Calculated properties

- Nb5RuGe2 (niobium ruthenium germanide) [P-4m2]: optB88-vdW density of electronic states g(E) within roughly 0.2 eV on either side of the Fermi level 0.478 states/eV per atom
- Sr2Pd3ZnGe4 (strontium palladium zinc germanide) [P-4m2], +1% uniaxial deformation along [001]: HSE06 density of electronic states g(E) within roughly 0.2 eV on either side of the Fermi level 0.371 states/eV per atom, E_strain 0.551 meV per atom, uniaxial normal stress (compression negative) 0.655 GPa
- ZrNiSi3 [Cmmm], at 3 GPa: LDA density of electronic states g(E) within roughly 0.2 eV on either side of the Fermi level 0.207 states/eV per atom
- PbLaN (lead lanthanum nitride) [P4/nmm]: LDA density of electronic states g(E) within roughly 0.2 eV on either side of the Fermi level 0.727 states/eV per atom
- intermetallic Ti3Co2Cu2 [I4/mmm], at 12 gigapascals: AM05 density of electronic states g(E) within roughly 0.2 eV on either side of the Fermi level 0.853 states/eV per atom, maximum atom-resolved spin moment 0.002 μB
- intermetallic BaNiCu2 [R3m], (0001)-plane biaxial strain: +2%, cell clamped out of plane: r²SCAN density of electronic states g(E) within roughly 0.2 eV on either side of the Fermi level 0.549 states/eV per atom, mean Fermi speed 5.130 10⁵ m/s, E_strain 8.867 meV per atom, mean in-plane stress σ∥ (positive = tensile) 3.543 GPa
- Sc2MnIr3 [P-3m1]: rVV10+SOC density of electronic states g(E) within roughly 0.2 eV on either side of the Fermi level 0.413 states/eV per atom, maximum atom-resolved spin moment 3.578 μB, maximum absolute m_orb over all atomic sites 0.064 μB
- Mg2GaN (magnesium gallium nitride) [R-3m]: BEEF-vdW density of electronic states g(E) within roughly 0.2 eV on either side of the Fermi level 0.276 states/eV per atom, mean Fermi speed 5.651 10⁵ m/s, GH 32.03 GPa, VRH-averaged elastic modulus E 81.26 GPa, C11 156.3 GPa, C12 40.37 GPa
- intermetallic Mo2Ir3Co3 [Pm], +0.5% uniaxial deformation along [100]: PBEsol density of electronic states g(E) within roughly 0.2 eV on either side of the Fermi level 0.819 states/eV per atom, spin polarization P close to the Fermi level 6.67 %, maximum atom-resolved spin moment 0.596 μB, E_strain 0.404 meV per atom, uniaxial normal stress (compression negative) 2.142 GPa
- intermetallic FeCo5Cd2 [I4/mmm]: PBEsol density of electronic states g(E) within roughly 0.2 eV on either side of the Fermi level 0.987 states/eV per atom, spin polarization P close to the Fermi level -60.29 %, maximum atom-resolved spin moment 2.575 μB, magnetocrystalline anisotropy energy (positive for an easy axis) -0.087 meV per atom, magnetocrystalline anisotropy energy density (positive for an easy axis) -1.104 MJ/m³, orbital contribution to the magnetic moment of the most magnetic element 0.046 μB
- intermetallic Hf6NiGa2 [P-62m], -1.5% uniaxial deformation along [0001]: PBEsol density of electronic states g(E) within roughly 0.2 eV on either side of the Fermi level 1.008 states/eV per atom, uniaxial normal stress (compression negative) -2.562 GPa
- HfPtSe2Te2 [C2/m]: r2SCAN+rVV10 density of electronic states g(E) within roughly 0.2 eV on either side of the Fermi level 0.203 states/eV per atom
- SrMg5Sn2O (strontium magnesium tin oxide) [Cm]: PBEsol density of electronic states g(E) within roughly 0.2 eV on either side of the Fermi level 0.324 states/eV per atom
- CuSe (copper selenide) [R3m]: r²SCAN density of electronic states g(E) within roughly 0.2 eV on either side of the Fermi level 0.775 states/eV per atom
- Cr3Cu7 [C2/m]: PBEsol (remark: not the ground state) density of electronic states g(E) within roughly 0.2 eV on either side of the Fermi level 0.570 states/eV per atom, spin polarization P close to the Fermi level 5.10 %, maximum atom-resolved spin moment 3.125 μB
- intermetallic PtPd4Ag3Au [Imm2]: SOGGA11 density of electronic states g(E) within roughly 0.2 eV on either side of the Fermi level 0.568 states/eV per atom
- intermetallic TiRh2Al5 [P2/m]: rMS-RPBEl density of electronic states g(E) within roughly 0.2 eV on either side of the Fermi level 0.479 states/eV per atom
- CS2 [P-3m1]: rev-vdW-DF2 density of electronic states g(E) within roughly 0.2 eV on either side of the Fermi level 0.393 states/eV per atom, mean Fermi speed 6.981 10⁵ m/s, energy relative to the Pa-3 phase 1052 meV per atom
- Mn3Cr5 [Im-3m]: MN15-L density of electronic states g(E) within roughly 0.2 eV on either side of the Fermi level 1.231 states/eV per atom
- Heusler MnCo2Sn: LDA density of electronic states g(E) within roughly 0.2 eV on either side of the Fermi level 0.340 states/eV per atom, mean Fermi speed 5.094 10⁵ m/s, spin polarization P close to the Fermi level 77.83 %, maximum atom-resolved spin moment 3.010 μB; vs measured: ordered moment 3.6 μB (L2_1, for Mn)
- CrCl3 (chromium chloride) [Pm-3m], at the lattice parameters of MoCl3: PBEsol density of electronic states g(E) within roughly 0.2 eV on either side of the Fermi level 1.285 states/eV per atom, mean Fermi speed 1.556 10⁵ m/s, spin polarization P close to the Fermi level 99.64 %, maximum atom-resolved spin moment 2.687 μB; vs measured: unstrained CrCl3 (R-3): ordered moment 2.86 μB (single crystal, for Cr, 5.5 K, single-crystal neutron diffraction)
- intermetallic Fe4Ir2GaSn [P-4m2]: MVS density of electronic states g(E) within roughly 0.2 eV on either side of the Fermi level 0.667 states/eV per atom, spin polarization P close to the Fermi level -49.57 %, maximum atom-resolved spin moment 3.125 μB
- In3BSb4 [Amm2]: LDA density of electronic states g(E) within roughly 0.2 eV on either side of the Fermi level 0.103 states/eV per atom
- TiNi3SiGe [P-6m2], at 4 gigapascals: HSE06 density of electronic states g(E) within roughly 0.2 eV on either side of the Fermi level 0.370 states/eV per atom
- intermetallic Mg3Pd4Cd2 [P-3m1]: vdW-DF-cx density of electronic states g(E) within roughly 0.2 eV on either side of the Fermi level 0.349 states/eV per atom
- Pd3S (palladium sulfide) [Cmcm], (010) in-plane biaxial strain of +1%: r²SCAN density of electronic states g(E) within roughly 0.2 eV on either side of the Fermi level 0.361 states/eV per atom, E_strain 1.623 meV per atom, mean in-plane stress σ∥ (positive = tensile) 1.560 GPa
- intermetallic Zr3Nb3Ir2 [Pmm2]: r²SCAN density of electronic states g(E) within roughly 0.2 eV on either side of the Fermi level 0.816 states/eV per atom
- beta-MoGe2 [I4/mmm]: r2SCAN+SOC density of electronic states g(E) within roughly 0.2 eV on either side of the Fermi level 0.157 states/eV per atom, mean Fermi speed 4.214 10⁵ m/s
- Rh2Al2Si (rhodium aluminum silicide) [P-3m1], at the lattice parameters of Co2Al2Si: SCAN density of electronic states g(E) within roughly 0.2 eV on either side of the Fermi level 0.322 states/eV per atom
- Nb4Cu3 [P6/mmm]: WC density of electronic states g(E) within roughly 0.2 eV on either side of the Fermi level 0.915 states/eV per atom
- VTaSiC3 [P3m1], +1% uniaxial strain along [1-100]: HSE06 density of electronic states g(E) within roughly 0.2 eV on either side of the Fermi level 0.312 states/eV per atom
- intermetallic Ta3Ti2W3 [Immm], +1.6% [001] uniaxial strain, lateral dimensions fixed: HSE06 density of electronic states g(E) within roughly 0.2 eV on either side of the Fermi level 0.675 states/eV per atom, E_strain 4.224 meV per atom, uniaxial normal stress (compression negative) 4.915 GPa